## tetragonal GeFe₂O₄ (I-42m)
PET-OMat-S (machine-learned potential) results
remark: not the ground state; doubtful: it relaxed to a cell whose proportions differ from the given one's by over 8%; without LO-TO splitting
highest Γ-point phonon frequency: 689 cm⁻¹
measured: GeFe2O4 (Fd-3m): highest zone-centre phonon 756 cm⁻¹ (Raman)

## rhombohedral YInN₂ (R-3m), at 1.5 GPa
GGA-PBE results
volume: 13.9 Å^3/atom

## tetragonal ordered ZnS₀.₅Se₀.₅ (P-4m2)
GW (G0W0@PBE) results
calculated band gap E_g: 2.29 eV

## trigonal RbAu₃Se₂ (P-3m1), +0.75% uniaxial strain along [0001]
GW (G0W0@PBE) results
calculated band gap E_g: 2.34 eV

## hexagonal Na₅AgTe₃ (P-62m)
r²SCAN results
lattice constant a: 8.665 Å
lattice constant c: 4.561 Å
mass density: 3.391 g cm⁻³
mean distance to the closest neighbouring atom: 2.938 Å

## hexagonal CoNb₃S₆ (P6₃22), +3% biaxial strain in the (0001) plane
TPSS results
calculated band gap E_g: 0.00 eV
measured: unstrained CoNb3S6 (P6322): band gap 0 eV (metallic, no gap)

## orthorhombic BaSrSn (Imm2)
MACE-MPA-0 (machine-learned potential) results
formation energy per atom: -0.49 eV/atom

## trigonal Ge₆O (P-31m)
LDA results
average DOS within approximately ±0.2 eV of the Fermi level: 0.501 states/eV per atom